DFT results

Compound; Symmetry; System; Functional; Remark; Result; experimental value
chalcopyrite SnZnN₂; I4̄2d, No. 122; -; PBEsol+SOC; -; softest optical mode frequency at q = 0 (negative if unstable) 136.6 cm⁻¹; -
rock-salt ScS; Fm3̄m, No. 225; -; PET-OMAD-S (machine-learned potential); -; "ν (Hill average) 0.266; longitudinal sound velocity vl (polycrystalline) 6.976 km/s; transverse wave speed cT in a polycrystalline solid 3.941 km/s; θD from elastic constants 507.3 K"; -
trigonal Al₂Ga₃BN₆; P3m1, No. 156; -; HISS; -; "calculated Eg^dir 4.930 eV; harmonic mean of the directional hole effective masses 0.689 m_e"; -
tetragonal CaTl₂F₄; I4/mmm, No. 139; -; HSE06; -; volume 20.0 Å³ per atom; -
monoclinic Sn₄Pb₂Te₃Se₃; C2/m, No. 12; -; PBEsol; doubtful: it relaxed to a cell whose proportions differ from the given one's by over 8%; heat of formation -0.38 eV atom⁻¹; -
B4PBiSb2; R3m; -; r2SCAN; -; "ρ 6.404 g/cm³; mean nearest-neighbour distance 2.164 Å; unit-cell parameter a 3.640 Å; c-axis length 35.70 Å; mean distance d_avg of the 4 nearest atoms from the Bi site 2.304 Å"; -
cubic AlGaPdNi; F4̄3m, No. 216; -; r2SCAN; -; "ρ 8.270 g/cm³; mean nearest-neighbour distance 2.575 Å; unit-cell parameter a 5.946 Å; mean distance d_avg of the 8 nearest atoms from the Pd site 2.575 Å"; -
RuPt2; Cmcm; -; r²SCAN+SOC; -; near-Fermi-level density of states (DOS, window half-width ≈ 0.4 eV) 1.369 states/eV per atom; -
tetragonal EuGe₂; I4/mmm, No. 139; -; PBEsol; -; "ρ 6.864 g/cm³; mean nearest-neighbour distance 2.549 Å; unit-cell parameter a 4.202 Å; c-axis length 8.144 Å; d_avg (Ge site to first-shell neighbours) 2.383 Å"; EuGe2 (hexagonal, EuGe2 type, P-3m1): density 6.67 g/cm³ (pycnometry)
D022 NbAl3; I4/mmm; -; r2SCAN; -; "unit-cell parameter a 3.834 Å; c-axis length 8.579 Å; ρ 4.578 g/cm³; mean nearest-neighbour distance 2.711 Å; average distance from Nb to its 12 nearest neighbors 2.821 Å"; "a = 3.845, c = 8.601 Å (diffraction); NbAl3 (DO22, I4/mmm): density 4.5 g/cm³ (approximate)"
cubic Al₄SbAs₃; Pm3̄m, No. 221; -; r2SCAN; -; "ρ 4.803 g/cm³; mean nearest-neighbour distance 2.698 Å; unit-cell parameter a 5.396 Å; average distance from As to its 6 nearest neighbors 2.698 Å; average distance from Sb to its 6 nearest neighbors 2.698 Å"; -
monoclinic Al₂In₃Sc₃N₈; P2/m, No. 10; -2% uniaxial strain along [010]; PBEsol; -; static k value 57.3; -
rhombohedral TiHfPb₂O₆; R3, No. 146; on the lattice of Pb2HfZrO6; PBEsol; -; static k value 25.9; -
Sc3Ru2Ni; P4/mmm; -; SevenNet-0 (machine-learned potential); -; "C44 24.85 GPa; ν (Hill average) 0.393; longitudinal sound velocity vl (polycrystalline) 4.838 km/s; transverse wave speed cT in a polycrystalline solid 2.033 km/s; θD from elastic constants 269.2 K"; -
Ga2AlP2As; Imm2; +3% biaxial strain in the (010) plane, other dimensions held; HSE12; -; calculated E_gap 2.33 eV; -
HfOHI; R-3m; -; r²SCAN+D3(BJ); "doubtful: two programs disagree under rVV10; without LO-TO splitting"; maximum zone-center phonon frequency (no LO-TO splitting) 1277 cm⁻¹; -
cubic Li₃SbS₄; P4̄3m, No. 215; -; PET-OMAD-S (machine-learned potential); -; heat of formation -0.84 eV atom⁻¹; -
In2GaAlP4; Pm; -2% uniaxial strain along [010]; r2SCAN; -; "strain energy per atom 3.296 meV/atom; uniaxial stress (tension positive) -2.314 GPa"; -
trigonal CdGaCsBr₆; P312, No. 149; -; r2SCAN; without LO-TO splitting; maximum zone-center phonon frequency (no LO-TO splitting) 199 cm⁻¹; -
tetragonal In₃MgBa; I4̄m2, No. 119; +0.5% biaxial strain in the (001) plane; r2SCAN; -; softest optical mode frequency at q = 0 (negative if unstable) 47.03 cm⁻¹; -
Li2MgCdBiSb; Pmm2; +3.6% shear strain between [001] and [100]; r2SCAN; without LO-TO splitting; maximum zone-center phonon frequency (no LO-TO splitting) 313 cm⁻¹; -
tetragonal TiBaO₃; P4mm, No. 99; -; r²SCAN+D3(BJ); -; heat of formation -3.46 eV atom⁻¹; formation enthalpy -1660 kJ/mol, or -3.441 eV/atom (298 K, Barin's thermochemical tables)
cubic Al₂NiMo; Fm3̄m, No. 225; +2% biaxial strain in the (001) plane; AM05; without LO-TO splitting; maximum zone-center phonon frequency (no LO-TO splitting) 330 cm⁻¹; -
cubic AlBa; Pm3̄m, No. 221; -; r2SCAN; -; "ρ 3.782 g/cm³; mean nearest-neighbour distance 3.605 Å; unit-cell parameter a 4.163 Å; mean distance d_avg of the 8 nearest atoms from the Al site 3.605 Å"; AlBa (phase not stated): density 3.924 g/cm³ (X-ray density)